Simulation summary

We ran r²SCAN on tetragonal Hf<sub>5</sub>CuZn<sub>4</sub> in P4/mmm, tetragonal and found that its unit-cell edge length a is 3.266 Å and its c-axis lattice parameter is 16.37 Å.
When the neutral point defect V<sub>Ni</sub> (site 1 of 3) in tetragonal Ni<sub>3</sub>Si in I4/mmm, tetragonal (32-atom supercell, Ni-rich conditions) is calculated with MACE-MPA-0 (machine-learned potential), the defect formation energy is 1.24 eV.
When the (100) facet of monoclinic PdAuSn<sub>6</sub>Sb<sub>2</sub> in C2, monoclinic (17.4 Å thick film) is calculated with PET-MAD-S 1.6 (machine-learned potential) (remark: doubtful: the cells may differ in a second way, such as a distortion that only some of them made, so their differences needn't come from the stated change), the surface energy is 0.29 J/m².
We ran PBEsol+D3(BJ)-ATM on tetragonal U<sub>2</sub>SbN<sub>2</sub> in I4/mmm, tetragonal and found that its volume per atom is 17.1 Å³/atom. Experimentally, it has a volume of 18.67 Å³/atom (diffraction).
We ran r²SCAN on the neutral point defect V<sub>C</sub> (next to 6 Hf) in tetragonal Hf<sub>3</sub>TiC<sub>2</sub>N<sub>2</sub> in P4/mmm, tetragonal (32 atoms per supercell) and found that its electronic density of states near the Fermi level (within about 0.4 eV) is 0.322 states/eV per atom.
When orthorhombic HfTiNi<sub>2</sub>Si<sub>2</sub> in Amm2, orthorhombic is calculated with optPBE-vdW, the volume per atom is 14.8 Å³/atom.
When Mo substituting for V (next to 6 N) in Zr4V2C3N3 in P3m1 (1 in 6) is calculated with GGA-PBEsol, the substitution energy E<sub>sub</sub> is 1.16 eV.
When Zn substituting for Al in MgCu6Al in P-6m2 (1 in 6) is calculated with HSE, the substitution energy E<sub>sub</sub> is 0.49 eV.
We ran r2SCAN+SOC on the point defect Cd<sub>Pd</sub> in tetragonal SrPd<sub>2</sub>GeP in I4mm, tetragonal (sublattice concentration 1/10) and found that its electronic density of states near the Fermi level (within about 0.4 eV) is 0.394 states/eV per atom.
When the point defect Si<sub>O</sub> in zircon GdVO<sub>4</sub> (Si doping level: 4.17%) is calculated with DD-RSH-CAM, the computed occupied-unoccupied gap is 2.068 eV, the net spin magnetisation per cell is 44 μ_B and the largest atomic spin magnetic moment is 6.992 μ_B.
When the (11-20) facet of rhombohedral Pb<sub>3</sub>Sn<sub>2</sub>Se<sub>5</sub> in R-3m, rhombohedral (4.3 Å thick film) is calculated with DFT-LDA, the electron affinity χ is 3.67 eV.
We ran GFN1-xTB (tight binding) on monoclinic Nb<sub>8</sub>V in C2/m, monoclinic and found that its volume per atom is 17.8 Å³/atom.
When the (100) facet of tetragonal Al<sub>5</sub>PSb<sub>4</sub> in I-4, tetragonal (14.2 Å thick film) is calculated with DFT-LDA, the ionization potential (IP) is 4.90 eV.
We ran N12 on the (10-10) facet of hexagonal Sc<sub>6</sub>RuGe<sub>2</sub> in P-62m, hexagonal (18.7 Å thick film) (remark: doubtful: it includes the strain energy of another functional's geometry) and found that its surface energy is 1.38 J/m².
We ran r²SCAN on hexagonal TiNbCN in P-6m2, hexagonal and found that its unit-cell edge length a is 3.617 Å and its c-axis lattice parameter is 12.95 Å.
We ran r2SCAN+D3(BJ) on the point defect Y<sub>Nb</sub> in fergusonite LaNbO<sub>4</sub> in C2/c, monoclinic (sublattice concentration 1/4) and found that its net spin magnetisation per cell is 2 μ_B and its largest atomic spin magnetic moment is 0.651 μ_B.